DFT results

At the r2SCAN+rVV10 level, Li2O3Pt (C2/m, no. 12) shows a conduction-band effective mass of 1.26 mₑ. At the HISS level, a film with its surfaces parallel to the (110) planes of Pb3Se4Sn (≈12-Å-thick layer, film plane {100} in the underlying cubic frame, outermost Sn exchanged for Zn) shows a computed bandgap energy of 1.19 eV. At the PBEsol level, Au2MoNi (P4mm, no. 99) shows a C13 of 171.0 GPa, a C33 of 253.0 GPa, a C44 of 64.89 GPa, a ν_H of 0.367, a longitudinal wave velocity of the polycrystalline aggregate of 4.354 km/s and a v_t (polycrystal) of 1.994 km/s. According to r²SCAN, Rh4Sc3Zn (R-3m, no. 166) (remark: doubtful: the k-mesh, or the interpolation on it, may be too coarse) has a D(E) averaged from about 0.4 eV below to about 0.4 eV above E_F of 0.305 states/eV per atom. According to r²SCAN, a (100)-oriented LaSi4Sr surface (I-4m2, no. 119) (6.6-Å-thick slab) has a mean nearest-neighbor separation of 2.579 Å, a slab thickness between the outermost nuclei of 4.434 Å and a separation of the closest pair of atoms of 2.309 Å. At the HSE06 level, a (001)-oriented NSr surface (C2/m, no. 12) (6.6-Å-thick slab) shows a valence band maximum below the vacuum level of 1.69 eV. According to HSE12, Ga2S4Sr (I422, no. 97) has a computed bandgap energy of 4.27 eV. Measurements on Ga2S4Sr (orthorhombic, Fddd) find a band gap of 4.4 eV. According to HSEsol, S4SnW (P1, no. 1) has a D(E) averaged from about 0.4 eV below to about 0.4 eV above E_F of 0.277 states/eV per atom. At the vdW-DF level, Y4IrSe3 (Cmmm) shows a computed bandgap energy of 0.00 eV. According to rev-vdW-DF2, a two-dimensional structure of Ga4SSe3 (Cm, no. 8) (2L) (remark: doubtful) has a valence band maximum below the vacuum level of 5.85 eV. At the r²SCAN level, Ti-site Zr in C2In2TiV3 (P3m1, no. 156) (1 in every 4 substituted) (remark: doubtful: it includes the strain energy of another functional's geometry) shows a substitution energy of 0.43 eV. At the PET-OMAD-S (machine-learned potential) level, Zr-site Hf in InIr2Zr (P4/mmm, no. 123) (1 in every 8 substituted) shows a substitution energy of -0.14 eV. At the r²SCAN level, a (110) film of RhPt2Al3 (about 8 Å thick) shows a D(E) averaged from about 0.2 eV below to about 0.2 eV above E_F of 0.347 states/eV per atom. According to HSE06, Mg-site W in GeMgO3 ilmenite (1 in every 8 substituted) (remark: doubtful: the moment doesn't fit the electron count, so bands are partly filled on this k-mesh) has a computed largest energy gap near the Fermi level of 3.771 eV, a computed E_gap (HOMO-LUMO) of 0.000 eV, a cell spin magnetic moment of 2.25 Bohr magnetons and a maximum atom-resolved spin moment of 2.063 Bohr magnetons. In experiments on undoped GeMgO3 (Pbca), the optical gap is 5.68 eV (polycrystal, 295 K, diffuse reflectance). At the PBEsol level, In5NP4 (R3m, no. 160) (remark: without LO-TO splitting) shows a top zone-centre optical mode of 494 cm-1. According to rev-vdW-DF2, Al5Ti2 (P-1, no. 2) has a D(E) averaged from about 0.4 eV below to about 0.4 eV above E_F of 0.611 states/eV per atom.